Simulation summary

Q: What does PBEsol give for a (001) slab of ordered Sn0.5Ge0.5 (Pmma, orthorhombic) (12.3 Å film, hydrogen-capped) (remark: doubtful)?
A: The density of states within about 0.2 eV of the Fermi level is 0.047 states/eV per atom.

Measurements on TaS2 (P63/mmc) find a work function of 5.6 eV.
Task: estimate the r2SCAN+rVV10 result for a 2D sheet of tantalum disulfide (R-3m, rhombohedral) (1 layer).
Answer: work function 5.11 eV

In the lab, In0.75Al0.25P (alloy, P63mc) shows a band gap of 2.05 eV (nanostructure, 300 K, cathodoluminescence).
Q: What does HSE06 give for a neutral Al-on-In antisite defect (Al_In) (site 1 of 2) in ordered In0.75Al0.25P (Pmm2, orthorhombic) (32-atom cell)?
A: The calculated widest gap near the Fermi level is 1.902 eV and the calculated gap between filled and empty levels is 1.902 eV.

Q: What does SevenNet-0 (machine-learned potential) give for HfWCN (P3m1, trigonal)?
A: The energy of formation is -0.58 eV per atom.

Task: estimate the PBEsol result for Al4NAs2Sb (Pmm2, orthorhombic).
Answer: density of states within about 0.4 eV of the Fermi level 0.098 states/eV per atom

Experiment gives KInTe2 (I4/mcm) a = 8.598, c = 7.312 Å (296 K, diffraction).
Task: estimate the PBE result for KInTe2 (I4/mcm, tetragonal).
Answer: lattice constant a 8.795 Å, lattice constant c 7.426 Å, density 4.731 g/cm³, mean distance to the nearest neighbour 3.067 Å and shortest distance between two atoms 2.852 Å

Task: estimate the revTPSS result for a neutral Zn-on-Zr antisite defect (Zn_Zr) in Zr3Cu2Zn (Fd-3m, cubic) (24-atom cell).
Answer: density of states within about 0.4 eV of the Fermi level 0.967 states/eV per atom

Q: What does r2SCAN give for a (100) thin film of TiNbO4 (about 13 Å thick ({110} on the underlying tetragonal axes), with Se for the outermost O) (remark: doubtful)?
A: The work function is 5.15 eV.

Task: estimate the PBE+D3(BJ) result for a 2D sheet of ordered Cd0.5Zn0.5Cl2 (C2/m, monoclinic) (2 layers).
Answer: cleavage energy 0.21 J/m²

Task: estimate the LAK result for a 2D sheet of ZrSnS4 (P2/m, monoclinic) (5 layers).
Answer: electron affinity 6.26 eV

Task: estimate the PBEsol result for ordered Si0.125Ge0.875 (P3m1, trigonal).
Answer: lattice constant a 3.983 Å and lattice constant c 13.03 Å

Q: What does PBE give for a (010) slab of CoPdAs (Pnma, orthorhombic) (3.7 Å film)?
A: The calculated band gap is 0.00 eV.

Task: estimate the PBEsol result for a (11-20) slab of ordered Cd0.5Hg0.5S0.75Se0.25 (P3m1, trigonal) (6.4 Å film) (remark: doubtful: it includes the strain energy of another functional's geometry).
Answer: surface energy 0.36 J/m²

Q: What does HSE06 give for a neutral Li-on-Sn antisite defect (Li_Sn) (site 1 of 2) in LiSbSn2O6 (R3, rhombohedral) (30-atom cell)?
A: The calculated widest gap near the Fermi level is 0.549 eV and the calculated gap between filled and empty levels is 0.000 eV.

Task: estimate the PBE result for the (010) surface of AlGa5P6 (Cm) (5.8 Å film).
Answer: calculated smallest direct gap 0.618 eV

In the lab, CsMn2P2 (I4/mmm) shows an ordered moment of 2.94 μB (for Mn, 3.5 K, neutron powder diffraction).
Q: What does LDA give for CsMn2P2 (I4/mmm, tetragonal)?
A: The density of states within about 0.2 eV of the Fermi level is 0.736 states/eV per atom, the spin polarisation near the Fermi level is -64.50 % and the largest spin moment on one atom is 1.662 μB.

Task: estimate the PBEsol result for a Ge atom occupying an In lattice site (Ge_In) in KInSn (F-43m, cubic) (1 in 8).
Answer: density of states within about 0.4 eV of the Fermi level 0.159 states/eV per atom

Q: What does PBE give for a (010) slab of W2Mo (Cmmm, orthorhombic) (9.5 Å film)?
A: The mean distance to the nearest neighbour is 2.672 Å, the distance between the film's outermost nuclei is 7.680 Å and the shortest distance between two atoms is 2.643 Å.

Q: What does MACE-MPA-0 (machine-learned potential) give for a (10-10) slab of anti-CdI2-type tantalum hemicarbide (10.7 Å film)?
A: The surface energy is 3.20 J/m².

Q: What does PET-OMAD-S (machine-learned potential) give for a (010) slab of Ti2HfCN2 (Imm2, orthorhombic) (6.5 Å film)?
A: The surface energy is 1.66 J/m².

Task: estimate the PBEsol result for a 2D sheet of SnSSe.
Answer: lattice constant a 3.723 Å, lattice constant b 19.30 Å and height between the outermost atoms 3.285 Å

Q: What does r2SCAN give for a (001) slab of RuPtGeSi (P2_1, monoclinic) (4.9 Å film)?
A: The mean distance to the nearest neighbour is 2.381 Å, the distance between the film's outermost nuclei is 4.054 Å and the shortest distance between two atoms is 2.297 Å.

Measurements on SnS2 (P-3m1) find an ionisation energy of 6.44 eV (single crystal, 300 K, slight surface contamination, possible band bending, XPS).
Q: What does PBEsol give for the (110) surface of SnS2 (I-42d) (10.2 Å film)?
A: The ionization potential is 6.48 eV.

When WS2 (R3m) is measured, the ionisation energy is 5.74 eV (film, 1 layer).
Q: What does r2SCAN give for a sheet of WS2 (P63/mmc) (1 layer)?
A: The ionization potential is 5.90 eV.